Computed values

PBEsol gives Y6Si3Te2S [C2/m] a compression modulus of 75 GPa.

MACE-MPA-0+D3(BJ) (machine-learned potential) gives BaCaSn3O8 [Cm] a volume per atom of 15.3 Å³ per atom.

LDA+U predicts that CuTaO3 [R-3c] has a theoretical E_g of 1.32 eV. In experiments on CuTaO3 (R-3c), the band gap is 2.23 eV (powder, diffuse reflectance).

HSE12s gives BaCaAuSb [F-43m] a theoretical E_g of 0.75 eV.

MACE-MPA-0 (machine-learned potential) gives RhSn2 [I4/mcm] (-1% (001) biaxial strain) an E_strained − E_unstrained of 3.042 meV atom⁻¹ and an average in-plane normal stress (+ tensile, − compressive) of -2.460 GPa.

Stillinger-Weber (force field) predicts that Zn5S2SeTe2 [Cm] has a volume per atom of 23.9 Å³ per atom.

r2SCAN gives BAl4Sb3As2 [R3m] a crystal density of 4.196 g/cc, a ⟨d_NN⟩ of 2.455 Å, a lattice parameter a of 4.131 Å, a unit-cell edge length c of 50.92 Å and an average of the 4 shortest interatomic distances from the B site of 2.368 Å.

HSE06 gives Li2BeSiTe4 [I-4] (at 2 GPa) a theoretical E_g of 2.11 eV.

HSE12s gives ZrIr2Ni [P4/mmm] a Debye temperature from elastic wave velocities of 408.0 K.

r2SCAN gives HfSeH2 [Pmn2_1] (+2% uniaxial deformation along [100], cell otherwise fixed) a ⟨d_NN⟩ of 2.140 Å, a smallest first-neighbour distance of hydrogen of 1.999 Å and a longest H–X distance (X = first-shell neighbor) of 2.198 Å.

HSE06 gives Ba2AgP [R3m] a theoretical min. direct gap of 1.472 eV.

TASK gives In2Al3N4Sb [R3m] a density of states within about 0.2 eV of the Fermi energy of 0.089 states/eV per atom.

r2SCAN gives CdSn4Te5 [I4/mmm] a frequency of the lowest Γ-point optical mode (negative values denote imaginary frequencies) of -27.79 cm-1.

PBEsol predicts that NbNi2Cu [P4/mmm] has a volume per atom of 12.5 Å³ per atom.

HSE06 predicts that Hf3ZrTi2N6 [P4/mmm] has a formation enthalpy of -1.76 eV atom⁻¹.

r2SCAN gives TaRuCo [P6_3/mmc] a lattice parameter a of 4.223 Å, a unit-cell edge length c of 5.284 Å, a crystal density of 13.88 g/cc, a ⟨d_NN⟩ of 2.506 Å, a smallest first-neighbour distance of ruthenium of 2.642 Å and a longest Ru–X distance (X = first-shell neighbor) of 2.773 Å.

MACE-MPA-0 (machine-learned potential) predicts that Na3InP2 [Ibam] has a volume per atom of 25.5 Å³ per atom. Experimentally, Na3InP2 (P21/c) has a volume of 22.15 Å³/atom (diffraction).

PBEsol predicts that Zn2Cu [P4/nmm] has a volume per atom of 12.9 Å³ per atom.

HSE06 gives Ac4N2Se3 [C2/m] (at the lattice parameters of Ac4N2S3) (remark: without LO-TO splitting) a top zone-centre optical mode of 553 cm-1.

PET-OMAD-S (machine-learned potential) gives SrPtWO6 [P312] a shear modulus (VRH average) of 37.33 GPa, a VRH Young's modulus of 99.87 GPa, an elastic stiffness coefficient c11 of 181.0 GPa, an elastic stiffness coefficient c12 of 98.24 GPa, an elastic stiffness coefficient c13 of 75.21 GPa and an elastic stiffness coefficient c33 of 109.5 GPa.

HSE06 predicts that Pd5InP [P4/mmm] has a theoretical E_g of 0.00 eV.

PBEsol predicts that Hg2GeSiAs4 [I-4] (-1% uniaxial strain along [001]) (remark: without LO-TO splitting) has a top zone-centre optical mode of 363 cm-1.

PBE0 predicts that SrLaAuSTe2 [Cmcm] has a theoretical min. direct gap of 2.076 eV.

PET-OMAD-S (machine-learned potential) gives NbTiSiGe3 [C2] a formation enthalpy of -0.52 eV atom⁻¹.